Calculated properties

Calculations on Pb$_5$Si$_4$C$_3$ (space group #6) (at 0.5 gigapascals) with DFT-PBEsol yield a mean atomic volume of 22.4 Å³/atom.
With DFT-HSE06, we obtain for ordered Sn$_{1.25}$Si$_{0.75}$Pb (space group #156) (+1.5% (11-20) biaxial strain) a density of states within about 0.4 eV of the Fermi energy of 0.146 states/eV per atom.
With DFT-PBEsol, we obtain for Ga$_3$Al$_2$P$_2$Sb$_3$ (space group #119) (keeping the Ga$_3$Al$_2$As$_2$Sb$_3$ lattice) an avg. NN distance r$_{NN}$ of 2.541 Å and a P-site bond length averaged over the 4 nearest neighbours of 2.475 Å.
With DFT-r2SCAN, we obtain for GaNbO4 (space group C2/m) (+1.5% uniaxial strain along [100]) a ΔE vs. the undeformed cell of 1.601 meV atom⁻¹ and a uniaxial stress (tension positive) of 2.657 GPa.
Calculations on ordered Mg$_{0.5}$Cd$_{0.5}$Te (space group #1) (Cm atomic arrangement with 58% mixed pairs) with MN15 yield a calculated band gap of 3.18 eV.
Calculations on CoCu$_7$ (space group #10) with DFT-PBEsol yield a mean atomic volume of 11.2 Å³/atom.
With HSE12, we obtain for Ag3PSe4 (space group Pmn21) a calculated band gap of 1.78 eV.
Calculations on Co$_2$Cu$_5$Al (space group #166) (under uniaxial strain of +1.5% in the [0001] direction) with EAM (force field) yield a mean atomic volume of 12.3 Å³/atom.
With PBEsol+D3(BJ), we obtain for InN (space group F-43m) (+2.25% shear strain between [110] and [001]) a ΔE vs. the undeformed cell of 1.679 meV atom⁻¹ and a tangential stress of 1.611 GPa.
Calculations on ZrCr$_2$SiC$_4$ (space group #156) with MS2 yield a density of states within about 0.2 eV of the Fermi energy of 0.467 states/eV per atom.
With SCAN+rVV10, we obtain for ZrSn3Se8 (space group P-3m1) (+1.12% shear strain between [11-20] and [0001]) a ΔE vs. the undeformed cell of 0.120 meV atom⁻¹ and a tangential stress of 0.129 GPa.
Calculations on C$_6$H$_8$N$_2$O$_2$ (space group #14) (at 4.5 gigapascals) with HSE06+D3(BJ) yield a calculated band gap of 2.98 eV.
Calculations on L10 MnPd (space group P4/mmm) with DFT-PBEsol yield a mean atomic volume of 14.0 Å³/atom. When it is measured, the volume is 14.84 Å³/atom (diffraction).
Calculations on YBiTe (space group #129) with PET-OMat-S (machine-learned potential) yield an elastic tensor component C$_{44}$ of 20.48 GPa, a Hill-averaged Poisson ratio of 0.283, an isotropic aggregate V$_P$ of 3.340 km s⁻¹, an aggregate shear-wave velocity V$_S$ of 1.839 km s⁻¹ and a Debye temperature (elastic) of 195.8 K.
Calculations on Co$_2$TaSi$_2$ (space group #139) with DFT-PBEsol (remark: doubtful: the average over energy may be far from the value at the Fermi level itself, and can even change the other way) yield a density of states within about 0.2 eV of the Fermi energy of 0.473 states/eV per atom.
Calculations on Hf$_4$Ni$_4$BiSb$_3$ (space group #38) with HSE06+D3(BJ) (remark: doubtful: it includes the strain energy of another functional's geometry) yield an energy relative to the Fmm2 ordering of 3.151 meV atom⁻¹.